- Ge2CO6 [C2]: DFT (PBEsol) crystal density 4.195 g/cm^3, average nearest-neighbor distance ⟨d_NN⟩ 1.548 Å, lattice parameter along the a axis 7.689 Å, b 4.943 Å, lattice parameter c 5.277 Å, interaxial angle β in the conventional cell 90.31 degrees
- Ag3Co [Imm2]: DFT (PBEsol) crystal density 10.44 g/cm^3, average nearest-neighbor distance ⟨d_NN⟩ 2.722 Å, lattice parameter along the a axis 2.737 Å, b 9.178 Å, lattice parameter c 4.842 Å, ⟨d_NN⟩ (Ag site, 12-fold coordination) 2.787 Å
- fluorite ruthenium oxide: DFT (PBEsol) crystal density 8.127 g/cm^3, average nearest-neighbor distance ⟨d_NN⟩ 2.067 Å, lattice parameter along the a axis 4.773 Å, minimum distance from Ru to any other atom 2.067 Å; vs measured: RuO2 (rutile, P42/mnm): density = 6.97 g/cm³
- ordered VS1.5Se0.5 [P-6m2], P-6m2 atomic arrangement with 20% mixed pairs: PBE+D3(BJ) crystal density 4.474 g/cm^3, average nearest-neighbor distance ⟨d_NN⟩ 2.361 Å, lattice parameter along the a axis 3.173 Å, lattice parameter c 23.58 Å
- TiReSSe3 [P3m1]: PBE+D3(BJ) crystal density 7.077 g/cm^3, average nearest-neighbor distance ⟨d_NN⟩ 2.488 Å, lattice parameter along the a axis 3.359 Å, lattice parameter c 12.08 Å, ⟨d_NN⟩ (Ti site, 6-fold coordination) 2.537 Å
- ordered Sn0.25Ge0.625Si0.125 [Ama2]: DFT (PBEsol) crystal density 5.175 g/cm^3, average nearest-neighbor distance ⟨d_NN⟩ 2.480 Å, lattice parameter along the a axis 8.305 Å, b 8.317 Å, lattice parameter c 11.68 Å
- CoCuSi2As2 [R3m]: DFT (PBEsol) crystal density 6.024 g/cm^3, average nearest-neighbor distance ⟨d_NN⟩ 2.409 Å, lattice parameter along the a axis 3.896 Å, lattice parameter c 20.67 Å, ⟨d_NN⟩ (Cu site, 8-fold coordination) 2.515 Å
- zinc-blende beryllium sulphide, -1% strain applied along the [001] axis: DFT (PBE) crystal density 2.362 g/cm^3, average nearest-neighbor distance ⟨d_NN⟩ 2.109 Å, shortest Be–X distance (X in the first shell) 2.109 Å, longest Be–neighbour distance in the first coordination sphere 2.109 Å, ⟨ε_⊥⟩ 0.284 %; vs measured: unstrained BeS (ZnS type, F-43m): density = 2.36 g/cm³
- 2H-tungsten diselenide: rVV10 crystal density 8.790 g/cm^3, average nearest-neighbor distance ⟨d_NN⟩ 2.580 Å, lattice parameter along the a axis 3.360 Å, lattice parameter c 13.21 Å, ⟨d_NN⟩ (Se site, 3-fold coordination) 2.580 Å; vs measured: density = 9.4 g/cm³ (2H), a = 3.282, c = 12.96 Å (2H hexagonal, quoted from earlier work)
- PbBi2Te4 [I-4m2]: DFT (PBE) crystal density 7.236 g/cm^3, average nearest-neighbor distance ⟨d_NN⟩ 3.144 Å, lattice parameter along the a axis 6.386 Å, lattice parameter c 12.78 Å, ⟨d_NN⟩ (Pb site, 6-fold coordination) 3.219 Å; vs measured: PbBi2Te4 (trigonal, R-3m): density = 7.92 g/cm³
- InLi7O4 [C2/m]: DFT (PBEsol) crystal density 2.505 g/cm^3, average nearest-neighbor distance ⟨d_NN⟩ 1.859 Å, lattice parameter along the a axis 7.102 Å, b 5.900 Å, lattice parameter c 7.208 Å, interaxial angle β in the conventional cell 93.56 degrees
- Pt5TlAs [P4/mmm]: DFT (PBE) crystal density 17.34 g/cm^3, average nearest-neighbor distance ⟨d_NN⟩ 2.638 Å, lattice parameter along the a axis 4.072 Å, lattice parameter c 7.247 Å, ⟨d_NN⟩ (Tl site, 12-fold coordination) 2.912 Å